First-principles data

Q: What does r2SCAN give for BaLaCu2Ge2 in P-3m1?
A: The volume is 24.1 Å³/atom.

Q: What does r2SCAN+rVV10 give for Ag2MgCl5 in C2/m, #12?
A: The volume is 23.2 Å³/atom.

Q: What does r2SCAN+U give for Ba2Cu3F10 in C2/m, #12?
A: The volume is 13.4 Å³/atom.

Q: What does r2SCAN give for zinc antimonate in P-31m, #162?
A: The volume is 11.6 Å³/atom.
Measurements on ZnSb2O6 (P42/mnm) find a volume of 11.19 Å³/atom (diffraction).

Q: What does r2SCAN give for IrIn6 in P4/mmm?
A: The volume is 24.1 Å³/atom.

Q: What does r2SCAN give for Zr3AlS in Cmcm?
A: The volume is 20.2 Å³/atom.

Task: estimate the r2SCAN result for CaMnIn4S8 in R3m, #160.
Answer: volume 23.6 Å³/atom

Task: estimate the r2SCAN result for SmCoAsO in P4/nmm, #129.
Answer: volume 16.0 Å³/atom

Task: estimate the r2SCAN result for SrHCl3 in P21/c, #14.
Answer: volume 23.9 Å³/atom

Task: estimate the r2SCAN+rVV10 result for La8Sb4AsSe3 in R-3m, #166.
Answer: volume 31.5 Å³/atom

Q: What does r2SCAN give for U2Fe12P7 in P-6, #174?
A: The volume is 12.1 Å³/atom.

Task: estimate the r2SCAN+U result for Sr3Fe2AmO8 in P1, #1.
Answer: volume 13.8 Å³/atom

Task: estimate the r2SCAN+U+rVV10 result for SrAgMnCl6 in P-31c, #163.
Answer: volume 24.7 Å³/atom

Task: estimate the r2SCAN result for NbW5 in Cmmm.
Answer: volume 16.2 Å³/atom

Q: What does r2SCAN+U give for BaAgCuF6 in C2, #5?
A: The volume is 16.2 Å³/atom.

Task: estimate the r2SCAN+rVV10 result for SrAtF in P4/nmm, #129.
Answer: volume 28.1 Å³/atom